DFT results

Au1 Nb1 Pd2 [R-3m, #166]
functional: PBEsol
Debye temperature from elastic wave velocities: 263.1 K

Ge1 O8 Rb2 Se2 [R-3m, #166]
functional: PBEsol
Debye temperature from elastic wave velocities: 296.8 K

AgGa2S3I [Cm]
functional: PBEsol
Debye temperature from elastic wave velocities: 228.6 K

ordered Ta0.375Nb0.625N [P-6m2, #187], P-6m2 order with 19% unlike pairs
functional: MACE-MPA-0 (machine-learned potential)
Debye temperature from elastic wave velocities: 607.7 K

Cu1 Rb1 S2 Zn1 [Cmme, #67]
functional: PBEsol
Debye temperature from elastic wave velocities: 199.3 K

Ge2 Li1 [R-3m, #166]
functional: r2SCAN
Debye temperature from elastic wave velocities: 316.5 K

Ag1 As1 Ca1 [P-6m2, #187]
functional: SevenNet-l3i5 (machine-learned potential)
Debye temperature from elastic wave velocities: 200.8 K
lab value: Ag1 As1 Ca1 (P-62m): Debye temperature = 278 K (single crystal, calorimetric, low-temperature Cp/T fit with T^3 and T^5 terms)

Au1 Bi1 Rb2 [Cmcm, #63]
functional: PBEsol
Debye temperature from elastic wave velocities: 95.69 K

Bi2 Cl1 In1 S4 [C2/m, #12]
functional: vdW-DF-cx
Debye temperature from elastic wave velocities: 257.2 K

ordered Sc0.8Ga0.2N [I-4m2, #119]
functional: PBEsol
Debye temperature from elastic wave velocities: 490.9 K

Cd2 K1 Pb2 Rb3 [Pm, #6]
functional: r2SCAN
Debye temperature from elastic wave velocities: 115.8 K

L12 TiNi3 [Pm-3m]
functional: PET-OMat-S (machine-learned potential)
Debye temperature from elastic wave velocities: 499.0 K

Al3 O7 P1 [R3m, #160]
functional: PBEsol
Debye temperature from elastic wave velocities: 792.1 K

Au2 In2 Sc3 Zn2 [Cm, #8]
functional: r2SCAN
Debye temperature from elastic wave velocities: 287.1 K

NiAs-type niobium monosulfide, started as NiAs type
functional: PBEsol
Debye temperature from elastic wave velocities: 539.2 K

HfRuGe [Ima2]
functional: PET-OMat-S (machine-learned potential)
Debye temperature from elastic wave velocities: 361.2 K

Ni3Au2Ga2 [C2/m], on the lattice of Pd3Au2Ga2
functional: PBEsol
Debye temperature from elastic wave velocities: 145.7 K

La8 S1 Sb2 Se1 Te4 [C2/m, #12]
functional: r2SCAN
Debye temperature from elastic wave velocities: 232.7 K

TiIn7 [Fm-3m]
functional: HSE06
remark: doubtful
Debye temperature from elastic wave velocities: 98.95 K

As4 Ga2 In3 Sb1 [Cm, #8]
functional: PET-OMAD-S (machine-learned potential)
Debye temperature from elastic wave velocities: 239.9 K

Ca3 Ir2 Sr2 [C2/m, #12]
functional: HSE06
Debye temperature from elastic wave velocities: 192.7 K

Cd3Be2Se5 [Imm2]
functional: r2SCAN
Debye temperature from elastic wave velocities: 251.5 K

Ta3Pt2Ni [P21/m]
functional: PBEsol
Debye temperature from elastic wave velocities: 222.8 K

ordered Mg0.5Cd0.5S [P-4m2, #115]
functional: LDA
Debye temperature from elastic wave velocities: 260.0 K

Ru1 V2 [I4/mmm, #139]
functional: PBEsol
Debye temperature from elastic wave velocities: 515.4 K

copper selenophosphate [I-42m, #121]
functional: r2SCAN
Debye temperature from elastic wave velocities: 286.9 K

Br1 H1 O1 Sr1 [P63mc, #186]
functional: PBEsol
Debye temperature from elastic wave velocities: 239.4 K

LaBiCu2O4 [P-3m1]
functional: WC
Debye temperature from elastic wave velocities: 244.4 K

As1 C2 Se1 Y4 [P2/m, #10]
functional: HSE06
Debye temperature from elastic wave velocities: 391.0 K

AuCu3-type PuAl3
functional: LDA
remark: not the ground state
Debye temperature from elastic wave velocities: 375.5 K

Ag2 Au4 Sn3 [C2/m, #12]
functional: PBEsol
Debye temperature from elastic wave velocities: 145.7 K

Fe1 Pt1 Ti2 [P4/mmm, #123]
functional: PBEsol
Debye temperature from elastic wave velocities: 319.5 K